Q: What does r2SCAN give for Sr2Ni4Mg5Zn (space group Cmmm, orthorhombic)?
A: The bulk modulus is 54 GPa.

Task: estimate the MEAM (force field) result for V3Co7 (space group C2/m, monoclinic).
Answer: bulk modulus 183 GPa

Q: What does PBEsol give for ScHfSn (space group P4/nmm, tetragonal)?
A: The bulk modulus is 89 GPa.

Q: What does MACE-MPA-0 (machine-learned potential) give for Pb2CrReO6 (space group Fm-3m, cubic)?
A: The bulk modulus is 134 GPa.

Q: What does PBEsol give for La4As2TeS (space group Imma, orthorhombic)?
A: The bulk modulus is 72 GPa.

Q: What does LDA give for NiSbAs (space group Pmn21, orthorhombic)?
A: The bulk modulus is 122 GPa.

Q: What does PET-OMat-S (machine-learned potential) give for Sc2Mn3Al (space group R-3m, rhombohedral)?
A: The bulk modulus is 113 GPa.

Q: What does MACE-MPA-0 (machine-learned potential) give for Y3AuZn2Ga3 (space group P-62m)?
A: The bulk modulus is 80 GPa.

Task: estimate the MACE-MPA-0 (machine-learned potential) result for Sr5Si4 (space group C2/m, monoclinic).
Answer: bulk modulus 38 GPa

Task: estimate the SevenNet-l3i5 (machine-learned potential) result for Y3CBi (space group P63/mmc, hexagonal).
Answer: bulk modulus 60 GPa

Q: What does MACE-MPA-0 (machine-learned potential) give for Al4Co4Ni4CuAg3 (space group Immm, orthorhombic)?
A: The bulk modulus is 154 GPa.

Task: estimate the PET-OMat-S (machine-learned potential) result for Zr3Ti3FeSe2 (space group P31m, trigonal).
Answer: bulk modulus 120 GPa

Experiment gives MnTe (F-43m) a bulk modulus of 37 GPa (film, from Brillouin-scattering elastic constants).
Q: What does MACE-MPA-0 (machine-learned potential) give for MnTe (space group F-43m, cubic)?
A: The bulk modulus is 37 GPa.

Task: estimate the MACE-MPA-0 (machine-learned potential) result for Ta5Rh4Pt (space group P4/mmm, tetragonal).
Answer: bulk modulus 239 GPa

Q: What does PBEsol give for VWMoRu (space group F-43m, cubic)?
A: The bulk modulus is 287 GPa.

Task: estimate the PET-MAD-S 1.6 (machine-learned potential) result for TiIr2Ga (space group I4/mmm).
Answer: bulk modulus 219 GPa